DFT results

## B2 HfRu
RPBE results
density of states within about 0.2 eV of the Fermi level: 0.234 states/eV per atom
mean Fermi velocity: 6.601 10⁵ m/s
shear modulus (Hill average): 93.55 GPa
Young's modulus (Hill average): 240.4 GPa
elastic constant C11: 352.1 GPa
elastic constant C12: 103.7 GPa

## ZnSiO₃ ilmenite
DFT (PBEsol) results
density: 5.222 g/cm³
mean distance to the nearest neighbour: 1.817 Å
lattice constant a: 4.759 Å
lattice constant c: 13.76 Å
mean distance from the Si site to its 6 nearest neighbours: 1.796 Å
measured: density = 5.253 g/cm³ (ilmenite, X-ray density, powder X-ray diffraction), a = 4.746, c = 13.757 Å (ilmenite)

## HfSnO₄ (hafnium tin oxide) (Cmmm), [010] axis strained uniaxially by -0.5%
DFT (PBE) results
longest distance from O to its first shell of neighbours: 2.098 Å
mean transverse strain: 0.054 %

## FeSi-type CoGe
DFT-LDA results
volume: 11.6 Å³ per atom

## intermetallic Li₂LaGa (Fm3̄m)
MACE-MPA-0 (machine-learned potential) results
volume: 20.3 Å³ per atom

## WSe2, sheet, +2.4% biaxial strain in its plane
DFT-LDA results
energy relative to the unstrained cell: 15.71 meV/atom
mean in-plane stress, positive in tension: 3.432 N/m

## AlGaO3 (R3c), -2% biaxial strain in the (11-20) plane
MACE-MPA-0 (machine-learned potential) results
volume: 9.1 Å³ per atom

## Bi₆SSe₂Te₆, nanosheet
DFT (PBE) results
computed band gap: 1.04 eV

## Rb₄KNaAu₂O₂ (P4/mmm), (001) in-plane biaxial strain of -4.5%, no out-of-plane cell relaxation
PBEsol+D3 results
computed band gap: 0.00 eV

## TaVC₂ (tantalum vanadium carbide) (P4/mmm)
r2SCAN meta-GGA results
density of states within about 0.2 eV of the Fermi level: 0.476 states/eV per atom
mean Fermi velocity: 5.490 10⁵ m/s

## FeB (iron boride) (Pnma)
DFT (PBEsol) results
lattice constant a: 5.317 Å
lattice constant b: 2.940 Å
lattice constant c: 3.958 Å
density: 7.157 g/cm³
mean distance to the nearest neighbour: 1.955 Å
shortest distance from Fe to its first shell of neighbours: 2.117 Å
measured: a = 5.51, b = 2.95, c = 4.06 Å (powder, room-temperature XRD, on the paper's own axes), density = 6.75 g/cm³

## In₂GaP₃ (indium gallium phosphide) (P3m1)
PET-OMAD-S (machine-learned potential) results
volume: 23.6 Å³ per atom